Calculated properties

rock-salt sodium chloride by PBEsol => volume 22 Å³/atom; vs experiment: volume 22.19 Å³/atom (diffraction)
Hg3S2Se in I-4m2 by PET-OMat-S (machine-learned potential) => volume 28 Å³/atom
rhombohedral IrY6O12 in R-3, rhombohedral, ε_[0001] = +3%, uniaxial by r²SCAN => volume 14 Å³/atom
tetragonal Mo4Ti3 in I4/mmm, tetragonal, 5 GPa by r²SCAN => volume 16 Å³/atom